GGA-PBE run on rock-salt NSc (Fm-3m) finished: density = 4.246 g/cm³, mean nearest-neighbour (NN) spacing = 2.259 Å, lattice constant a = 4.518 Å, mean distance between the scandium site and the 6 closest atoms = 2.259 Å [experiment: density 4.2 g/cm³, a = 4.44 Å (diffraction)]
GGA-PBEsol run on Ga2InN4Sc (P-42m), uniaxial [100] strain of -2% finished: lattice parameter c = 4.829 Å, density = 5.686 g/cm³, mean nearest-neighbour (NN) spacing = 2.003 Å, shortest N–neighbor distance in the first coordination shell = 1.968 Å, first-shell N bond distance (max.) = 2.140 Å, mean ε_trans = 0.790 %